GaSiP (space group R3m, No. 160)
functional: PET-OMAD-S (machine-learned potential)
volume per atom: 20.1 A^3/atom

ordered Sn₀.₄Si₀.₄Ge₀.₂ (space group R3m, No. 160), -0.8% [0001] uniaxial strain
functional: GFN1-xTB (tight binding)
volume per atom: 26.4 A^3/atom

AuSn (space group P2₁/m, No. 11)
functional: r²SCAN
volume per atom: 22.2 A^3/atom
measured: AuSn (P63/mmc): volume = 22.35 Å³/atom (diffraction)

Au2AgZn (space group Cmmm)
functional: DFT-LDA
volume per atom: 15.8 A^3/atom

BiTeF (space group P6₃mc, No. 186), under biaxial strain of +2% in the (0001) plane
functional: PET-MAD-S 1.6 (machine-learned potential)
volume per atom: 28.5 A^3/atom

LiTaF₆ (lithium hexafluorotantalate) (space group Fm3̄m, No. 225)
functional: PET-MAD-S 1.6 (machine-learned potential)
volume per atom: 14.9 A^3/atom

wurtzite Si₀.₅Ge₀.₅, pressure: 1 GPa
functional: GGA-PBEsol
volume per atom: 21.0 A^3/atom

Al3P2As (space group Imm2), +1.5% biaxial strain in the (100) plane
functional: GGA-PBEsol
volume per atom: 21.7 A^3/atom